Computed values

MnRu11C4 (space group Amm2)
functional: DFT (PBE)
atomic volume: 11.7 Å³/atom

Sr2HfSnO6 (space group I4/m), uniaxial [110] strain of -3%
functional: DFT (PBE)
atomic volume: 13.6 Å³/atom

chromium(II) orthosilicate (Cr2SiO4) (space group Fddd), uniaxial [001] strain of +3%
functional: SevenNet-l3i5 (machine-learned potential)
atomic volume: 11.8 Å³/atom
measured: unstrained Cr2SiO4 (Fddd): volume = 10.89 Å³/atom (diffraction)

Al4P2AsSb (space group Pmm2), at a pressure of 8 GPa
functional: CHGNet 0.3.0+D3(BJ) (machine-learned potential)
remark: doubtful: it relaxed to a cell whose proportions differ from the given one's by over 8%
atomic volume: 20.4 Å³/atom

Ca3GeS (space group Imma), -4.5% uniaxial strain along [010]
functional: r2SCAN+rVV10
atomic volume: 27.3 Å³/atom

InB2N3 (space group P3m1)
functional: PET-OMat-S (machine-learned potential)
atomic volume: 8.9 Å³/atom

Pt2Pd2GeSi3 (space group Pm)
functional: SevenNet-0 (machine-learned potential)
atomic volume: 15.7 Å³/atom

Sb2Se2Te (space group R3m), +3% isotropic strain within the (0001) plane
functional: PET-MAD-S 1.6+D3(BJ) (machine-learned potential)
atomic volume: 29.7 Å³/atom
measured: unstrained Sb2Se2Te (R3m): volume = 28.79 Å³/atom (diffraction)

potassium hexahydridoplatinate (K2PtH6) (space group Fm-3m)
functional: DFT (PBEsol)
atomic volume: 14.4 Å³/atom

Li2CrCoP2 (space group P-4m2)
functional: PET-OMat-S (machine-learned potential)
atomic volume: 13.9 Å³/atom

GeSi5N8 (space group I-4), +3% isotropic strain within the (100) plane
functional: DFT (r2SCAN)
atomic volume: 10.1 Å³/atom

SnSi2O6 (space group C2), uniaxial [100] strain of -1%
functional: DFT (LDA)
atomic volume: 13.4 Å³/atom